MoBe<sub>2</sub>C<sub>2</sub> [P6<sub>3</sub>/mmc, no. 194] by PBE -> shear modulus 233 GPa, Young's modulus 542 GPa
barium hydroxide (Ba(OH)<sub>2</sub>) [Imm2, no. 44] by r2SCAN+rVV10 -> mean atomic volume 13.5 Å³ per atom; vs experimental value: Ba(OH)2 (P21/c): volume 12.48 Å³/atom (250 K, diffraction)
spinel magnesium manganite [I4<sub>1</sub>/amd, no. 141] by r2SCAN+U -> density 4.30 g/cm³, energy above the lowest-energy combination of other phases -8 meV per atom
potassium molybdate (K<sub>2</sub>MoO<sub>4</sub>) [Fd-3m, no. 227], gap: HSE06 by the Bethe-Salpeter equation (on r2SCAN's bands, from HSE06's gap) -> optical gap (first bright exciton, based on the HSE06 fundamental gap) 3.32 eV
NiCo<sub>2</sub>TeO<sub>6</sub> [R3, no. 146] by r2SCAN+U -> largest local moment 2.59 μB, saturation magnetization 0.00 T, FM stabilisation energy against the most favourable competing order -9 meV per magnetic atom
half-Heusler HfIrSb by PBE -> formation energy per atom -0.89 eV/atom
Mg5Tl2 [Ibam] by r2SCAN -> density 5.48 g/cm³, energy above the lowest-energy combination of other phases -6 meV per atom, energy of cohesion 1.88 eV/atom, density of states at the Fermi level 0.337 per eV per atom; vs experimental value: density 5.43 g/cm³ (Mg5Ga2 type, powder, X-ray density)
BiMg2O2(PO4) [Cmcm] by r2SCAN+rVV10 -> formation energy per atom -2.54 eV/atom
TlFe2F7 [P21] by r2SCAN+U -> calculated band gap E<sub>g</sub> 2.65 eV
YAu<sub>6</sub>In [P4/mmm, no. 123] by PBE -> bulk modulus B 102 GPa
GdWRu<sub>2</sub> [Fm-3m, no. 225] by r2SCAN -> formation energy per atom 0.14 eV/atom
lutetium oxyhydride (LuHO) [P4/nmm, no. 129] by r2SCAN -> density 8.38 g/cm³, energy of cohesion 5.50 eV/atom
ZrTeS [P3m1, no. 156] by r2SCAN+D4 -> density 5.06 g/cm³, energy above the lowest-energy combination of other phases 6 meV per atom
cubic germanium telluride [Fm-3m, no. 225] by r2SCAN -> mean atomic volume 26.7 Å³ per atom; vs experimental value: volume 27.27 Å³/atom (diffraction)
TaNbCN [R3m, no. 160], treated as non-magnetic by r2SCAN -> shear modulus 174 GPa, Young's modulus 442 GPa
MgCoO2 [Pna21] by r2SCAN+U -> net spin moment 0.00 Bohr magnetons per atom
TaIr [Pm-3m, no. 221] by PBE -> calculated band gap E<sub>g</sub> 0.00 eV
Pb3O2(TeO3) [Cmc21] by PBE -> calculated lowest direct bandgap 2.29 eV
MgAu<sub>2</sub>O<sub>4</sub> [I4<sub>1</sub>/a, no. 88] by r2SCAN -> mean atomic volume 11.8 Å³ per atom
AgPbBiFe<sub>2</sub>S<sub>6</sub> [Imm2, no. 44] by r2SCAN linear response, mean field -> linear-response MFA antiferromagnetic transition temperature T_N 1194 K
CsBiCdTe<sub>3</sub> [Cmcm, no. 63] by HSE06 -> mean atomic volume 39.4 Å³ per atom
UAu<sub>3</sub>Si [I4mm, no. 107] by PBE -> calculated band gap E<sub>g</sub> 0.00 eV
RbCa<sub>2</sub>BrF<sub>4</sub> [P4mm, no. 99] by r2SCAN -> high-frequency dielectric constant ε<sub>∞</sub> (r2SCAN) 2.46
Na<sub>2</sub>OsTaO<sub>6</sub> [P2<sub>1</sub>/c, no. 14] by r2SCAN -> energy above the lowest-energy combination of other phases 4 meV per atom